First-principles data

Task: estimate the MACE-MPA-0+D3(BJ) (machine-learned potential) result for rhombohedral CrRbF6 in R-3 (remark: doubtful).
Answer: volume 18.2 Å³ per atom

Task: estimate the r2SCAN+rVV10 result for cubic Mn3Si in Fm-3m (remark: doubtful: the cells may be in different spin or electronic states, so their differences needn't come from the stated change).
Answer: volume 10.7 Å³ per atom
Experiment gives it a volume of 11.71 Å³/atom (diffraction).

Task: estimate the PET-MAD-S 1.6 (machine-learned potential) result for tetragonal AlCd2AgSe4 in I-42m.
Answer: volume 26.6 Å³ per atom

Q: What does PET-MAD-S 1.6 (machine-learned potential) give for TiAl2 in I41/amd?
A: The volume is 15.7 Å³ per atom.
Measurements on TiAl2 (Cmmm) find a volume of 16.09 Å³/atom (diffraction).